* I1 O4 Pr3 (Cmcm): HSE06 (remark: 4f levels left out) computed minimum direct band gap 5.43 eV
* As1 Sb3 Te6 (P2₁/m): HSE06 computed minimum direct band gap 0.47 eV, computed electronic band gap E_g with SOC included 0.28 eV
* Ga4 Mg3 O9 (Cmm2): HSE06 computed minimum direct band gap 3.57 eV, crystallographic density D_x 4.28 g/cm^3, E_compound − E_competing phases 173 meV per atom
* Mo1 O6 Sn2 (P4₂/mnm): HSE06 computed minimum direct band gap 1.91 eV, crystallographic density D_x 6.71 g/cm^3
* O9 P3 Sc1 (Cc): HSE06 computed minimum direct band gap 7.41 eV
* CaB₂O₄(I), without spin polarization: HSE06 computed minimum direct band gap 7.20 eV, crystallographic density D_x 2.67 g/cm^3 [experiment: CaB2O4 (I, Pbcn): density 2.702 g/cm³]
* Co2 O7 Y2 (Fd3̄m): r2SCAN computed minimum direct band gap 0.64 eV
* Cu2 Ge1 Mg1 Te4 (I4̄2m): HSE06 computed minimum direct band gap 1.01 eV, crystallographic density D_x 5.32 g/cm^3, E_compound − E_competing phases 5 meV per atom
* kesterite Cu2ZnGeS4 (I-4): HSE06 computed minimum direct band gap 2.00 eV, crystallographic density D_x 4.31 g/cm^3, E_compound − E_competing phases -19 meV per atom [experiment: band gap 2.07 eV (300 K, optical transmission); Cu2ZnGeS4 (orthorhombic, Pmn21): density 4.34 g/cm³ (experimental density)]
* Nb1 O6 Sr2 Y1 (P2₁/c): r2SCAN computed minimum direct band gap 3.87 eV [experiment: band gap 3.9 eV (powder, diffuse reflectance)]
* O7 Sr1 V3 (Pmmn): HSE06 computed minimum direct band gap 3.80 eV
* Ba1 Ga2 Ge1 S6 (P1): HSE06 computed minimum direct band gap 3.93 eV, computed electronic band gap E_g with SOC included 3.89 eV, crystallographic density D_x 3.76 g/cm^3, E_compound − E_competing phases 9 meV per atom [experiment: Ba1 Ga2 Ge1 S6 (trigonal, R3): band gap 3.23 eV, band gap 3.26 eV, density 3.902 g/cm³ (X-ray density)]